DFT results

1. Nowotny–Juza MgLiAs, under 5 GPa pressure: GW (G0W0 from PBEsol) calculated smallest direct gap 3.140 eV
2. ZrO2 (P42/nmc), +2% biaxial strain in the (001) plane: GW (G0W0 from PBE) calculated smallest direct gap 5.188 eV [experimental value: ZrO2 (tetragonal, P42/nmc): smallest direct gap 5.87 eV (film, nanostructure, 5 nm layers in Al2O3 nanolaminate, Al2O3 absorption subtracted, optical transmission and reflection)]
3. cubic AlP, +1% biaxial strain in (001), no Poisson relaxation: HSE calculated smallest direct gap 3.978 eV [experimental value: unstrained AlP (F-43m): smallest direct gap 3.6 eV (298 K, at zone centre)]
4. NaInO2 (R-3m), -0.5% uniaxial strain along [0001]: DFT-LDA calculated smallest direct gap 2.198 eV [experimental value: unstrained NaInO2 (R-3m): band gap 3.9 eV (powder)]
5. rock-salt BaSe (Fm-3m), -1.5% uniaxial strain along [110]: GGA-PBEsol calculated smallest direct gap 1.966 eV [experimental value: unstrained BaSe (NaCl structure, Fm-3m): smallest direct gap 3.66 eV (2 K, at X)]
6. ScCaGeH (P3m1), cell parameters taken from CaGaGeH: HSE calculated smallest direct gap 1.958 eV
7. calcite LuBO<sub>3</sub> (R-3c): vdW-DF-cx calculated smallest direct gap 5.401 eV
8. BN (Fmm2), under biaxial strain of -1% in the (010) plane: HSE calculated smallest direct gap 5.990 eV [experimental value: BN (hexagonal (layered), P63/mmc): smallest direct gap 6.42 eV (film, 300 K, photocurrent excitation spectroscopy)]
9. AlB<sub>2</sub>N<sub>3</sub> (I-4m2), +1.6% biaxial strain in (001), no Poisson relaxation: PBE0@PBE calculated smallest direct gap 5.589 eV
10. K2Pt (Fm-3m): GW (G0W0 from PBE) calculated smallest direct gap 2.523 eV
11. antifluorite Rb2S (Fm-3m), at 6 GPa: HSE03 calculated smallest direct gap 3.905 eV
12. rutile GeO<sub>2</sub>, under biaxial strain of +4.5% in the (100) plane: GW (G0W0 from PBE) calculated smallest direct gap 2.577 eV [experimental value: unstrained GeO2 (rutile, P42/mnm): optical gap 5.35 eV (direct-allowed transition)]
13. B3 ZnO, under biaxial strain of +2% in the (001) plane: GW (G0W0 from PBE) calculated smallest direct gap 1.697 eV [experimental value: unstrained ZnO (zinc blende, F-43m): band gap 3.27 eV]
14. GaBPSb (P3m1): GLLB-SC calculated smallest direct gap 1.279 eV
15. ZnBeSeTe (P3m1), -1.5% biaxial strain in (0001), no Poisson relaxation: HSE06+D3(BJ) calculated smallest direct gap 2.506 eV
16. zinc-blende AlAs, under biaxial strain of +0.75% in the (110) plane: GGA-PBEsol calculated smallest direct gap 1.725 eV [experimental value: unstrained AlAs (F-43m): smallest direct gap 3.02 eV (300 K)]
17. ordered Mg<sub>0.5</sub>Zn<sub>0.5</sub>O (R3m), +2.25% uniaxial deformation along [11-20]: PBE+D3 calculated smallest direct gap 1.492 eV [experimental value: Mg0.5Zn0.5O (alloy, P63mc): band gap 4.5 eV (film)]
18. β-Cu<sub>2</sub>BaS<sub>2</sub>, +3% biaxial strain in (001), no Poisson relaxation: HSEsol calculated smallest direct gap 1.180 eV [experimental value: unstrained Cu2BaS2 (α, Pnma): band gap 2.3 eV]
19. ceria (CeO2) (Fm-3m): HSEsol calculated smallest direct gap 3.653 eV [experimental value: smallest direct gap 3.27 eV (cubic fluorite, powder, UV-vis absorption)]
20. CsHgF3 (Pm-3m, #221), at the lattice parameters of CsCdF3: HSE06@PBE calculated smallest direct gap 5.492 eV
21. InGaAlP3 (P3m1), +1.6% uniaxial strain along [0001]: GW (G0W0 from PBE) calculated smallest direct gap 1.800 eV
22. rock-salt LiI: HSE calculated smallest direct gap 5.716 eV [experimental value: band gap 6.1 eV (rock salt, mostly low-temperature values)]
23. InB<sub>3</sub>N<sub>4</sub> (P-43m): revTPSS calculated smallest direct gap 3.410 eV
24. RbYS2 (R-3m): DFT-LDA calculated smallest direct gap 2.661 eV
25. AlBAs<sub>2</sub> (R3m), +1.6% biaxial strain in (0001), no Poisson relaxation: HSE calculated smallest direct gap 1.172 eV
26. BaTiF6 (R-3m): B3LYP calculated smallest direct gap 6.842 eV
27. PbCl<sub>2</sub> (Fm-3m): GGA-PBE calculated smallest direct gap 3.806 eV [experimental value: PbCl2 (orthorhombic, Pnma): band gap 4.86 eV (5 K, from n=1 and n=2 excitons, assumed hydrogenic, exciton series)]
28. HfSe<sub>2</sub> (P2<sub>1</sub>/c): HSE06@PBE calculated smallest direct gap 1.630 eV [experimental value: HfSe2 (1T, P-3m1): smallest direct gap 2.02 eV (reflectivity)]
29. SrSe (Fm-3m), cell parameters taken from SrS: DFT-LDA calculated smallest direct gap 2.185 eV [experimental value: unstrained SrSe (NaCl type, Fm-3m): smallest direct gap 4.47 eV (single crystal, 2 K, direct gap at X point)]
30. half-Heusler SnPtTi (F-43m): GW (G0W0 from PBE) calculated smallest direct gap 1.874 eV
31. cubic TaKO<sub>3</sub>: GGA-PBE calculated smallest direct gap 2.928 eV [experimental value: smallest direct gap 4.15 eV (295 K, spectroscopic ellipsometry)]
32. hexagonal InGaO3 (P63/mmc), +0.8% uniaxial strain along [0001]: HSE06@PBE calculated smallest direct gap 3.340 eV [experimental value: unstrained InGaO3 (β-Ga2O3 type, C2/m): band gap 3.3 eV (approximate)]